Relaxed structures from a DFT study of K on Sb's site in Sb2Se3 (Pnma)

They can include metastable forms and reference structures, such as a clean host or a free molecule. Learned potentials proposed many of the starting structures, and made any amorphous part.

A periodic cell (KSb23Se36, charge -2), relaxed in r2SCAN+rVV10:
60
Lattice="0 0 -11.609 0 -11.9659 0 -12.0115 0 0" pbc="T T T"
Sb -4.273 -8.943 -11.165
Se -10.372 -8.774 -11.185
Sb -4.309 -4.974 -11.18
Se -10.372 -1.272 -11.215
Sb -4.269 -1.004 -11.166
Se -10.459 -5.023 -10.979
Se -6.677 -8.969 -10.119
Se -6.657 -4.983 -10.064
Se -6.676 -1.007 -10.134
Sb -11.601 -2.989 -9.753
Sb -11.599 -7.039 -9.742
K -0.103 -10.997 -9.636
Se -3.541 -10.962 -9.364
Se -3.474 -6.979 -9.351
Se -3.463 -2.973 -9.353
Se -9.439 -10.971 -7.981
Se -9.5 -7.004 -8.026
Se -9.501 -2.978 -8.048
Sb -5.652 -6.93 -7.796
Sb -5.64 -2.966 -7.795
Sb -5.719 -10.932 -7.743
Se -0.64 -4.974 -7.259
Se -0.622 -8.966 -7.184
Se -0.628 -1.003 -7.183
Se -4.462 -8.946 -6.453
Se -4.46 -4.944 -6.437
Se -4.46 -0.945 -6.442
Sb -10.194 -9.063 -6.264
Sb -10.199 -0.942 -6.279
Sb -10.294 -5.002 -6.22
Sb -1.737 -6.979 -5.379
Sb -1.743 -2.953 -5.363
Sb -1.701 -10.947 -5.328
Se -7.502 -7.036 -5.16
Se -7.494 -3.011 -5.165
Se -7.426 -11.009 -5.116
Se -11.332 -10.972 -4.263
Se -11.4 -6.942 -4.252
Se -11.409 -3.017 -4.231
Sb -6.255 -8.983 -3.795
Sb -6.391 -5.022 -3.753
Sb -6.238 -1.064 -3.806
Se -2.506 -8.932 -3.56
Se -2.561 -4.973 -3.547
Se -2.51 -1.004 -3.546
Se -8.477 -8.985 -2.285
Se -8.602 -4.994 -2.276
Se -8.466 -1.001 -2.29
Sb -0.389 -4.966 -2.071
Sb -0.339 -8.934 -1.921
Sb -0.329 -1.004 -1.94
Se -5.368 -10.966 -1.471
Se -5.37 -6.957 -1.483
Se -5.359 -3.022 -1.496
Se -1.63 -10.953 -0.725
Se -1.573 -6.966 -0.609
Se -1.565 -2.968 -0.616
Sb -7.762 -10.989 -0.441
Sb -7.832 -7.05 -0.443
Sb -7.822 -2.951 -0.45

A periodic cell (KSb23Se36), relaxed in r2SCAN+rVV10 with forces of up to 0.11 eV/Å left:
60
Lattice="0 0 -11.609 0 -11.9659 0 -12.0115 0 0" pbc="T T T"
Sb -4.197 -8.944 -11.229
Sb -4.257 -4.951 -11.199
Se -10.392 -1.334 -11.197
Sb -4.29 -0.977 -11.23
Se -10.415 -5.136 -10.911
Se -10.144 -9.127 -10.482
Se -6.567 -8.949 -10.175
Se -6.623 -4.981 -10.115
Se -6.658 -1.006 -10.139
Sb -11.637 -3.074 -9.787
K -0.271 -11.203 -9.593
Sb -11.62 -7.056 -9.457
Se -3.52 -10.944 -9.414
Se -3.42 -6.965 -9.38
Se -3.452 -2.973 -9.391
Se -9.375 -10.32 -8.529
Se -9.559 -2.969 -8.006
Se -9.468 -6.858 -7.913
Sb -5.69 -10.897 -7.825
Sb -5.587 -6.922 -7.819
Sb -5.62 -2.96 -7.839
Se -0.627 -8.972 -7.232
Se -0.631 -4.983 -7.234
Se -0.772 -1.028 -7.159
Se -4.494 -0.928 -6.48
Se -4.479 -8.952 -6.426
Se -4.447 -4.93 -6.428
Sb -10.215 -8.921 -6.281
Sb -10.262 -4.947 -6.176
Sb -10.437 -1.155 -6.125
Sb -1.712 -6.946 -5.421
Se -7.601 -11.011 -5.251
Sb -1.79 -11.004 -5.304
Sb -1.853 -2.982 -5.294
Se -7.534 -6.996 -5.184
Se -7.531 -3 -5.195
Se -11.362 -6.992 -4.287
Se -11.372 -2.926 -4.323
Se -11.43 -10.964 -4.219
Sb -6.434 -9.014 -3.878
Sb -6.347 -1.013 -3.875
Sb -6.384 -4.987 -3.765
Se -2.532 -8.905 -3.539
Se -2.418 -4.994 -3.501
Se -2.538 -1.03 -3.516
Se -8.578 -4.99 -2.266
Se -8.518 -0.977 -2.288
Se -8.586 -8.977 -2.23
Sb -0.359 -9.042 -2.123
Sb -0.282 -5.043 -1.871
Sb -0.28 -1.019 -1.896
Se -5.341 -6.96 -1.563
Se -5.351 -2.988 -1.558
Se -5.355 -10.951 -1.506
Se -1.597 -10.989 -0.753
Se -1.546 -3.035 -0.603
Sb -7.737 -10.962 -0.462
Se -1.394 -7.017 -0.541
Sb -7.796 -2.94 -0.485
Sb -7.702 -6.984 -0.448

A periodic cell (KSb23Se36, charge -1, atomic moments summing to 0.7 μB), relaxed in r2SCAN+rVV10:
60
Lattice="0 0 -11.609 0 -11.9659 0 -12.0115 0 0" pbc="T T T"
Sb -4.275 -8.942 -11.167
Se -10.372 -8.761 -11.182
Sb -4.308 -4.97 -11.163
Se -10.387 -1.23 -11.204
Sb -4.269 -0.994 -11.156
Se -10.462 -5 -10.977
Se -6.675 -8.971 -10.126
Se -6.673 -1.009 -10.128
Se -6.652 -4.983 -10.044
Sb -11.651 -7.015 -9.788
Sb -11.644 -2.968 -9.781
K -0.129 -10.973 -9.618
Se -3.529 -10.962 -9.367
Se -3.462 -6.987 -9.354
Se -3.453 -2.971 -9.354
Se -9.514 -7.005 -8.056
Se -9.507 -2.958 -8.073
Se -9.445 -10.955 -7.993
Sb -5.636 -6.934 -7.786
Sb -5.626 -2.971 -7.783
Sb -5.696 -10.938 -7.725
Se -0.668 -4.972 -7.266
Se -0.649 -8.964 -7.181
Se -0.643 -0.994 -7.175
Se -4.445 -8.953 -6.435
Se -4.449 -4.951 -6.428
Se -4.441 -0.946 -6.431
Sb -10.221 -9.022 -6.284
Sb -10.309 -4.981 -6.275
Sb -10.205 -0.931 -6.308
Sb -1.74 -6.986 -5.365
Sb -1.701 -10.954 -5.316
Sb -1.74 -2.961 -5.347
Se -7.501 -7.043 -5.173
Se -7.495 -3.018 -5.179
Se -7.434 -11.015 -5.124
Se -11.328 -10.974 -4.238
Se -11.387 -6.942 -4.25
Se -11.394 -3.026 -4.214
Sb -6.269 -8.984 -3.798
Sb -6.399 -5.022 -3.756
Sb -6.255 -1.067 -3.809
Se -2.503 -8.934 -3.536
Se -2.551 -4.981 -3.53
Se -2.507 -1.017 -3.528
Se -8.487 -8.982 -2.277
Se -8.608 -4.994 -2.276
Se -8.475 -1.007 -2.287
Sb -0.369 -4.983 -2.081
Sb -0.344 -8.967 -1.926
Sb -0.333 -1.031 -1.938
Se -5.368 -10.972 -1.481
Se -5.36 -6.957 -1.494
Se -5.364 -3.027 -1.501
Se -1.615 -10.978 -0.722
Se -1.554 -6.984 -0.604
Se -1.554 -2.99 -0.605
Sb -7.809 -2.956 -0.462
Sb -7.75 -10.989 -0.438
Sb -7.806 -7.048 -0.45

A periodic cell (KSb23Se36, charge -2), relaxed in r2SCAN+rVV10:
60
Lattice="0 0 -11.609 0 -11.9659 0 -12.0115 0 0" pbc="T T T"
Sb -4.336 -9.044 -11.361
Sb -4.33 -0.909 -11.344
Sb -4.181 -4.964 -11.034
Se -10.576 -8.985 -10.94
Se -10.5 -5.029 -10.94
Se -10.57 -1.062 -10.941
Se -6.53 -8.864 -9.997
Se -6.561 -4.978 -10.039
Se -6.521 -1.087 -9.986
Sb -11.769 -11.007 -9.599
Sb -11.733 -6.991 -9.572
Sb -11.732 -3.054 -9.579
Se -3.414 -10.952 -9.467
Se -3.31 -6.94 -9.366
Se -3.326 -3.008 -9.349
Se -9.546 -10.982 -8.074
Se -9.526 -6.993 -8.054
Se -9.529 -3.011 -8.056
Sb -5.529 -10.947 -7.878
Sb -5.499 -6.986 -7.87
Sb -5.522 -2.95 -7.855
Se -0.654 -8.975 -7.278
Se -0.62 -4.99 -7.272
Se -0.652 -0.999 -7.285
Se -4.407 -8.981 -6.423
Se -4.393 -4.953 -6.353
Se -4.416 -0.939 -6.427
Sb -10.269 -9.001 -6.237
Sb -10.237 -5.01 -6.226
Sb -10.271 -1.018 -6.239
Sb -1.763 -2.985 -5.355
Sb -1.782 -10.947 -5.345
Se -7.494 -6.996 -5.28
Sb -1.765 -6.955 -5.345
Se -7.497 -3.02 -5.271
Se -7.623 -10.993 -5.161
Se -11.373 -10.972 -4.325
Se -11.366 -6.997 -4.321
Se -11.365 -2.984 -4.328
Sb -6.305 -5.013 -3.993
Sb -6.526 -9.009 -3.711
Sb -6.526 -1.004 -3.723
Se -2.485 -8.95 -3.536
Se -2.456 -4.971 -3.529
Se -2.489 -1 -3.545
Se -8.705 -8.832 -2.292
Se -8.524 -4.989 -2.295
Se -8.703 -1.143 -2.296
Sb -0.284 -8.917 -1.99
Sb -0.274 -4.946 -1.957
Sb -0.297 -0.977 -1.997
Se -5.385 -6.994 -1.556
Se -5.286 -10.963 -1.502
Se -5.379 -2.971 -1.539
Se -1.51 -6.926 -0.657
Se -1.519 -2.963 -0.654
Se -1.461 -10.93 -0.646
Sb -7.777 -6.994 -0.55
Sb -7.782 -2.994 -0.563
K -8.161 -10.977 0.001

A periodic cell (KSb23Se36), relaxed in r2SCAN+rVV10:
60
Lattice="0 0 -11.609 0 -11.9659 0 -12.0115 0 0" pbc="T T T"
K -8.321 -11.152 -11.269
Sb -4.194 -8.882 -11.173
Sb -4.261 -4.905 -11.241
Se -10.587 -9.001 -11.014
Se -10.491 -5.031 -10.999
Se -10.697 -1.094 -10.983
Sb -4.22 -1.027 -10.892
Se -6.609 -4.944 -10.109
Se -6.516 -8.882 -10.007
Se -6.529 -1.111 -9.796
Sb -11.808 -10.996 -9.602
Sb -11.699 -7.004 -9.631
Sb -11.767 -3.098 -9.617
Se -3.374 -6.927 -9.425
Se -3.379 -10.947 -9.287
Se -3.36 -2.965 -9.27
Se -9.585 -10.998 -8.104
Se -9.526 -6.998 -8.091
Se -9.557 -3.012 -8.089
Sb -5.603 -6.906 -7.913
Sb -5.616 -11.033 -7.838
Sb -5.6 -2.974 -7.664
Se -0.665 -8.974 -7.324
Se -0.65 -5.005 -7.282
Se -0.658 -1.01 -7.307
Se -4.39 -8.897 -6.546
Se -4.336 -5.008 -6.423
Se -4.464 -0.939 -6.352
Sb -10.297 -8.995 -6.274
Sb -10.261 -5.003 -6.261
Sb -10.288 -1.047 -6.267
Sb -1.757 -10.972 -5.364
Sb -1.74 -6.952 -5.353
Sb -1.768 -3.002 -5.373
Se -7.544 -10.903 -5.255
Se -7.552 -6.942 -5.288
Se -7.493 -3.037 -5.25
Se -11.371 -10.983 -4.342
Sb -6.087 -8.917 -4.25
Se -11.345 -6.997 -4.324
Se -11.377 -2.987 -4.35
Sb -6.328 -4.975 -3.925
Sb -6.529 -0.902 -3.693
Se -2.5 -8.962 -3.571
Se -2.484 -4.979 -3.554
Se -2.536 -0.997 -3.574
Se -8.757 -1.119 -2.352
Se -8.495 -5.112 -2.298
Se -7.831 -9.303 -2.062
Sb -0.353 -8.951 -1.991
Sb -0.308 -4.944 -1.987
Sb -0.374 -0.964 -1.998
Se -5.873 -10.63 -1.695
Se -5.408 -2.921 -1.542
Se -5.202 -6.906 -1.402
Se -1.604 -10.925 -0.689
Se -1.531 -6.928 -0.671
Sb -7.868 -3.026 -0.702
Se -1.573 -2.975 -0.673
Sb -7.56 -7.036 -0.309

A periodic cell (KSb23Se36), relaxed in r2SCAN+rVV10:
60
Lattice="0 0 -11.609 0 -11.9659 0 -12.0115 0 0" pbc="T T T"
Sb -4.237 -8.987 -11.304
Sb -4.224 -0.973 -11.298
Se -10.301 -1.308 -11.162
Se -10.286 -8.771 -11.139
Sb -4.215 -4.981 -11.086
Se -10.428 -5.046 -10.942
Se -6.623 -8.966 -10.226
Se -6.652 -4.999 -10.238
Se -6.613 -1.034 -10.232
Sb -11.566 -7.068 -9.701
Sb -11.575 -3.01 -9.713
K -11.859 -11.026 -9.52
Se -3.403 -10.967 -9.522
Se -3.455 -6.953 -9.417
Se -3.445 -3.024 -9.418
Se -9.481 -7.055 -7.964
Se -9.486 -2.999 -7.989
Sb -5.515 -10.951 -7.842
Sb -5.619 -6.951 -7.803
Sb -5.615 -2.967 -7.81
Se -8.97 -10.992 -7.465
Se -0.651 -5.006 -7.232
Se -0.584 -9.035 -7.135
Se -0.598 -0.993 -7.135
Se -4.338 -8.935 -6.554
Se -4.331 -1.004 -6.554
Se -4.436 -4.954 -6.475
Sb -10.267 -5.038 -6.276
Sb -10.276 -8.909 -5.991
Sb -10.283 -1.17 -6.026
Se -7.505 -11.021 -5.548
Sb -1.725 -10.98 -5.284
Sb -1.753 -6.994 -5.348
Sb -1.764 -3.006 -5.322
Se -7.449 -7.017 -5.24
Se -7.452 -3.021 -5.243
Se -11.366 -11.003 -4.176
Se -11.39 -6.955 -4.247
Se -11.4 -3.067 -4.229
Sb -6.37 -5.018 -3.799
Sb -6.338 -1.151 -3.768
Sb -6.316 -8.859 -3.735
Se -2.514 -8.955 -3.512
Se -2.528 -5.007 -3.525
Se -2.507 -1.044 -3.501
Se -8.613 -5.004 -2.357
Se -8.547 -9.046 -2.343
Se -8.551 -0.958 -2.346
Sb -0.309 -8.967 -1.938
Sb -0.385 -4.998 -1.944
Sb -0.288 -1.026 -1.948
Se -5.41 -7.09 -1.782
Se -5.402 -2.9 -1.805
Se -5.34 -10.975 -1.507
Se -1.474 -10.983 -0.632
Se -1.541 -6.983 -0.575
Se -1.526 -3.01 -0.581
Sb -7.833 -2.946 -0.555
Sb -7.848 -7.074 -0.54
Sb -7.725 -10.992 -0.406

A periodic cell (KSb47Se72, charge -1, atomic moments summing to 0.7 μB), relaxed in r2SCAN+rVV10:
120
Lattice="0 11.9659 11.609 0 11.9659 -11.609 -12.0115 0 11.609" pbc="T T T"
K -0.237 12.981 -9.629
Se -0.658 10.929 -7.22
Se -0.659 14.999 -7.211
Sb -1.742 8.998 -5.367
Sb -1.695 12.966 -5.398
Sb -6.302 10.937 -3.832
Se -2.536 10.973 -3.557
Se -2.531 14.949 -3.556
Se -2.574 6.955 -3.545
Se -8.493 10.971 -2.298
Sb -0.391 7.014 -2.052
Sb -0.383 10.97 -2.009
Sb -0.376 14.942 -2.007
Sb -0.388 18.904 -2.048
Sb -0.318 3.02 -1.901
Se -5.356 8.975 -1.523
Se -5.374 12.963 -1.503
Se -5.355 16.952 -1.521
Se -1.584 4.996 -0.628
Se -1.545 8.977 -0.622
Se -1.549 12.963 -0.613
Se -1.548 16.946 -0.63
Se -1.578 20.934 -0.633
Sb -7.785 9.017 -0.482
Sb -7.752 12.956 -0.444
Sb -4.278 7.014 0.433
Se -10.439 10.761 0.413
Sb -4.273 10.977 0.422
Sb -4.273 14.96 0.424
Sb -4.281 18.924 0.431
Se -6.648 6.989 1.508
Se -6.673 10.971 1.46
Se -6.672 14.946 1.464
Se -3.475 4.997 2.233
Se -3.498 8.998 2.245
Se -3.518 12.965 2.243
Se -3.499 16.934 2.244
Se -3.476 20.939 2.232
Se -9.487 9.01 3.496
Se -9.469 12.959 3.535
Se -9.486 16.912 3.499
Sb -5.642 5.011 3.787
Sb -5.658 8.985 3.834
Sb -5.682 12.972 3.839
Sb -5.661 16.963 3.832
Sb -5.647 20.943 3.78
Se -0.667 6.962 4.319
Se -0.638 10.975 4.334
Se -0.642 14.951 4.328
Se -0.67 18.961 4.315
Se -4.444 3.01 5.15
Se -4.446 22.94 5.145
Se -4.466 7 5.166
Sb -10.207 11.038 5.241
Se -4.478 10.985 5.188
Sb -10.207 14.889 5.24
Se -4.478 14.956 5.183
Se -4.466 18.949 5.16
Sb -10.312 7.027 5.344
Sb -10.311 18.905 5.351
Sb -1.741 4.967 6.245
Sb -1.752 8.966 6.252
Sb -1.743 12.965 6.343
Sb -1.76 16.959 6.251
Se -7.488 0.988 6.43
Se -7.518 4.976 6.419
Se -7.534 8.972 6.428
Se -7.53 16.936 6.425
Se -7.517 20.933 6.415
Se -7.502 12.96 6.468
Se -11.373 5.008 7.301
Se -11.35 12.96 7.325
Se -11.409 8.944 7.376
Se -11.404 16.978 7.373
Sb -6.303 2.998 7.773
Sb -6.369 6.967 7.799
Sb -6.327 10.951 7.797
Sb -6.322 14.955 7.806
Sb -6.365 18.935 7.788
Se -2.572 7.005 8.066
Se -2.521 10.934 8.059
Se -2.524 14.993 8.06
Se -8.494 2.986 9.313
Se -8.552 6.99 9.334
Se -8.549 18.933 9.326
Se -8.525 10.954 9.35
Se -8.521 14.972 9.351
Sb -0.316 10.935 9.702
Se -5.363 8.954 10.119
Se -5.374 12.967 10.107
Se -5.364 16.981 10.114
Se -1.646 12.959 10.828
Sb -7.786 4.927 11.136
Sb -7.761 12.957 11.136
Sb -7.75 8.949 11.161
Sb -7.749 16.967 11.159
Se -10.431 3.219 12.005
Sb -4.28 10.955 12.042
Sb -4.284 14.985 12.04
Se -10.448 7.083 12.212
Se -10.451 18.848 12.211
Se -10.464 10.978 12.256
Se -10.463 14.95 12.257
Se -6.647 6.975 13.121
Se -6.658 10.964 13.102
Se -6.662 14.969 13.1
Sb -11.629 5.023 13.398
Sb -11.632 20.918 13.408
Sb -11.664 9.008 13.603
Sb -11.652 12.968 13.62
Sb -11.671 16.932 13.6
Se -3.533 12.974 13.833
Se -9.495 8.958 15.188
Se -9.475 12.966 15.182
Se -9.496 16.977 15.179
Sb -5.668 12.979 15.464
Sb -10.274 10.966 16.988
Sb -10.279 14.974 16.982
Se -11.366 8.955 18.912
Se -11.342 12.969 18.947

A periodic cell (KSb47Se72, charge -2), relaxed in r2SCAN+rVV10:
120
Lattice="0 11.9659 11.609 0 11.9659 -11.609 -12.0115 0 11.609" pbc="T T T"
K -0.179 12.967 -9.624
Se -0.636 10.936 -7.206
Se -0.634 14.985 -7.201
Sb -1.734 8.991 -5.362
Sb -1.693 12.962 -5.385
Sb -6.306 10.946 -3.826
Se -2.562 6.949 -3.548
Se -2.54 10.968 -3.545
Se -2.536 14.952 -3.544
Se -8.495 10.968 -2.29
Sb -0.385 6.992 -2.031
Sb -0.375 10.963 -2.006
Sb -0.371 14.951 -2.003
Sb -0.384 18.924 -2.026
Sb -0.311 3.01 -1.908
Se -5.367 8.974 -1.514
Se -5.377 12.96 -1.491
Se -5.369 16.945 -1.514
Se -1.575 4.98 -0.624
Se -1.538 8.968 -0.62
Se -1.539 12.96 -0.611
Se -1.537 16.947 -0.619
Se -1.575 20.939 -0.625
Sb -7.801 9.024 -0.46
Sb -7.764 12.953 -0.432
Sb -4.281 7.01 0.43
Se -10.422 10.743 0.413
Sb -4.273 10.969 0.424
Sb -4.274 14.959 0.425
Sb -4.282 18.918 0.431
Se -6.652 6.982 1.505
Se -6.671 10.971 1.468
Se -6.672 14.948 1.469
Se -3.481 4.993 2.237
Se -3.52 12.961 2.246
Se -3.481 20.933 2.236
Se -3.501 8.988 2.251
Se -3.5 16.935 2.251
Se -9.468 8.995 3.517
Se -9.466 16.923 3.518
Se -9.45 12.961 3.565
Sb -5.652 4.997 3.788
Sb -5.673 8.973 3.828
Sb -5.697 12.966 3.833
Sb -5.672 16.955 3.829
Sb -5.653 20.933 3.788
Se -0.648 6.964 4.328
Se -0.636 10.972 4.321
Se -0.637 14.947 4.319
Se -0.649 18.956 4.326
Se -4.454 22.932 5.148
Se -4.454 2.994 5.15
Se -4.471 6.986 5.163
Se -4.484 10.971 5.172
Se -4.483 14.951 5.173
Se -4.471 18.938 5.162
Sb -10.186 11.036 5.267
Sb -10.184 14.883 5.275
Sb -10.29 7.018 5.366
Sb -10.289 18.898 5.367
Sb -1.733 4.967 6.25
Sb -1.754 8.974 6.253
Sb -1.759 12.962 6.321
Sb -1.757 16.947 6.25
Se -7.501 0.991 6.435
Se -7.528 4.975 6.429
Se -7.529 8.977 6.438
Se -7.525 16.94 6.438
Se -7.524 20.942 6.429
Se -7.486 12.958 6.476
Se -11.375 4.995 7.295
Se -11.347 12.96 7.325
Se -11.401 8.942 7.368
Se -11.4 16.98 7.369
Sb -6.31 2.997 7.781
Sb -6.371 6.966 7.803
Sb -6.32 10.951 7.81
Sb -6.319 14.957 7.814
Sb -6.368 18.942 7.803
Se -2.56 7.004 8.064
Se -2.528 10.941 8.053
Se -2.527 14.98 8.053
Se -8.496 2.979 9.319
Se -8.55 6.981 9.342
Se -8.55 18.936 9.339
Se -8.52 10.957 9.357
Se -8.52 14.958 9.357
Sb -0.313 10.941 9.698
Se -5.373 8.946 10.123
Se -5.378 12.961 10.116
Se -5.374 16.972 10.123
Se -1.637 12.961 10.847
Sb -7.805 4.918 11.15
Sb -7.76 8.947 11.172
Sb -7.766 12.956 11.155
Sb -7.762 16.965 11.17
Se -10.422 3.218 12.022
Sb -4.277 10.95 12.039
Sb -4.276 14.977 12.039
Se -10.457 7.072 12.217
Se -10.457 18.852 12.216
Se -10.474 10.972 12.255
Se -10.472 14.949 12.256
Se -6.653 6.972 13.116
Se -6.656 10.961 13.104
Se -6.657 14.961 13.102
Sb -11.595 4.999 13.441
Sb -11.596 20.929 13.44
Sb -11.656 8.991 13.62
Sb -11.65 12.962 13.619
Sb -11.656 16.934 13.618
Se -3.526 12.961 13.834
Se -9.49 8.959 15.189
Se -9.483 12.96 15.186
Se -9.49 16.961 15.187
Sb -5.673 12.967 15.451
Sb -10.281 10.961 17
Sb -10.283 14.96 17
Se -11.374 8.961 18.909
Se -11.359 12.961 18.923

A periodic cell (KSb47Se72), relaxed in r2SCAN+rVV10:
120
Lattice="0 11.9659 11.609 0 11.9659 -11.609 -12.0115 0 11.609" pbc="T T T"
K -0.356 12.774 -9.554
Se -0.739 10.883 -7.168
Se -0.639 14.982 -7.22
Sb -1.779 8.923 -5.324
Sb -1.748 12.913 -5.269
Sb -6.318 10.955 -3.799
Se -2.434 6.951 -3.478
Se -2.528 10.906 -3.498
Se -2.544 14.946 -3.509
Se -8.504 10.984 -2.259
Sb -0.386 2.908 -2.121
Sb -0.326 10.955 -1.952
Sb -0.349 14.924 -2
Sb -0.369 18.919 -2.001
Sb -0.305 6.902 -1.828
Se -5.364 8.969 -1.508
Se -5.346 12.973 -1.493
Se -5.354 16.965 -1.512
Se -1.504 8.926 -0.556
Se -1.516 12.922 -0.612
Se -1.524 16.932 -0.613
Se -1.593 20.9 -0.619
Se -1.379 4.892 -0.509
Sb -7.792 9.021 -0.456
Sb -7.726 12.975 -0.433
Sb -4.266 6.983 0.435
Sb -4.259 10.96 0.424
Sb -4.193 14.974 0.408
Sb -4.264 18.967 0.447
Se -10.454 10.699 0.451
Se -10.204 14.826 1.118
Se -6.642 6.963 1.496
Se -6.642 10.961 1.486
Se -6.562 14.971 1.463
Se -3.477 4.973 2.247
Se -3.487 8.964 2.247
Se -3.463 12.96 2.231
Se -3.455 16.964 2.243
Se -3.487 20.954 2.247
Se -9.394 13.615 3.037
Se -9.527 8.948 3.554
Se -9.427 17.122 3.703
Sb -5.644 5 3.802
Sb -5.667 8.969 3.794
Sb -5.651 12.98 3.775
Sb -5.609 16.955 3.832
Sb -5.643 20.941 3.82
Se -0.662 14.93 4.337
Se -0.657 18.905 4.345
Se -0.631 6.981 4.367
Se -0.667 10.962 4.355
Se -4.489 2.99 5.202
Se -4.485 6.988 5.179
Se -4.506 10.977 5.158
Se -4.459 14.94 5.176
Sb -10.196 15.029 5.244
Se -4.444 18.953 5.194
Se -4.463 22.943 5.172
Sb -10.234 6.885 5.267
Sb -10.42 10.751 5.514
Sb -10.311 19.036 5.538
Sb -1.717 16.97 6.218
Sb -1.752 4.95 6.257
Sb -1.828 8.981 6.335
Sb -1.785 12.897 6.27
Se -7.567 4.984 6.441
Se -7.577 8.97 6.418
Se -7.609 12.959 6.372
Se -7.517 16.957 6.437
Se -7.546 0.985 6.456
Se -7.513 20.944 6.452
Se -11.36 4.963 7.308
Se -11.315 8.94 7.281
Se -11.388 16.937 7.349
Se -11.382 12.926 7.386
Sb -6.41 10.976 7.74
Sb -6.392 2.997 7.801
Sb -6.397 6.973 7.808
Sb -6.409 14.926 7.759
Sb -6.348 18.947 7.84
Se -2.561 6.959 8.088
Se -2.556 10.946 8.085
Se -2.552 14.983 8.057
Se -8.548 18.949 9.343
Se -8.562 2.99 9.4
Se -8.553 6.968 9.381
Se -8.559 10.962 9.356
Se -8.562 14.945 9.351
Sb -0.31 10.92 9.762
Se -5.388 8.98 10.106
Se -5.398 12.956 10.123
Se -5.381 16.943 10.089
Se -1.641 12.948 10.857
Sb -7.721 4.974 11.2
Sb -7.768 8.967 11.172
Sb -7.782 12.958 11.164
Sb -7.757 16.956 11.155
Sb -4.322 10.971 12.023
Sb -4.295 14.955 12.034
Se -10.46 18.82 12.216
Se -10.437 6.974 12.333
Se -10.476 10.949 12.272
Se -10.479 14.909 12.251
Se -6.644 6.987 13.116
Se -6.685 10.963 13.114
Se -6.67 14.963 13.095
Sb -11.637 20.865 13.44
Sb -11.658 8.962 13.64
Sb -11.669 12.937 13.628
Sb -11.697 16.886 13.561
Sb -11.59 4.998 13.793
Se -3.577 12.971 13.846
Se -9.502 16.885 15.141
Se -9.491 8.98 15.236
Se -9.495 12.932 15.189
Sb -5.702 12.974 15.48
Sb -10.277 10.965 16.982
Sb -10.304 14.922 17.02
Se -11.409 12.954 18.941
Se -11.432 8.999 18.965

A periodic cell (KSb23Se36), relaxed in HSE06:
60
Lattice="0 0 -11.609 0 -11.9659 0 -12.0115 0 0" pbc="T T T"
Sb -4.224 -8.934 -11.241
Sb -4.267 -4.942 -11.209
Se -10.417 -1.344 -11.181
Sb -4.309 -0.978 -11.25
Se -10.402 -5.133 -10.909
Se -10.153 -9.09 -10.466
Se -6.562 -8.946 -10.182
Se -6.64 -1.003 -10.154
Se -6.604 -4.981 -10.131
Sb -11.604 -3.09 -9.775
K -0.288 -11.186 -9.584
Sb -11.588 -7.029 -9.46
Se -3.554 -10.941 -9.449
Se -3.444 -6.962 -9.419
Se -3.477 -2.969 -9.426
Se -9.378 -10.28 -8.545
Se -9.583 -3.001 -7.98
Se -9.468 -6.864 -7.903
Sb -5.649 -10.9 -7.819
Sb -5.553 -6.924 -7.834
Sb -5.588 -2.956 -7.849
Se -0.633 -8.949 -7.214
Se -0.626 -4.986 -7.21
Se -0.761 -1.036 -7.141
Se -4.451 -4.931 -6.452
Se -4.488 -0.932 -6.487
Se -4.474 -8.948 -6.446
Sb -10.235 -8.919 -6.314
Sb -10.279 -4.97 -6.173
Sb -10.453 -1.2 -6.107
Sb -1.692 -6.944 -5.414
Sb -1.764 -11.011 -5.287
Sb -1.845 -2.979 -5.284
Se -7.589 -11.005 -5.221
Se -7.53 -7 -5.174
Se -7.531 -3 -5.182
Se -11.367 -7.003 -4.306
Se -11.391 -2.937 -4.333
Se -11.429 -10.974 -4.232
Sb -6.45 -9.013 -3.866
Sb -6.383 -1.013 -3.864
Sb -6.42 -4.993 -3.766
Se -2.527 -8.912 -3.562
Se -2.394 -4.986 -3.515
Se -2.51 -1.034 -3.522
Se -8.498 -0.981 -2.253
Se -8.543 -8.98 -2.21
Se -8.553 -4.988 -2.239
Sb -0.387 -9.041 -2.144
Sb -0.313 -5.044 -1.875
Sb -0.296 -1.019 -1.879
Se -5.374 -10.952 -1.492
Se -5.364 -6.956 -1.546
Se -5.374 -2.986 -1.537
Se -1.601 -10.985 -0.77
Se -1.388 -7.02 -0.558
Se -1.537 -3.039 -0.613
Sb -7.772 -2.942 -0.474
Sb -7.726 -10.96 -0.447
Sb -7.69 -6.981 -0.438
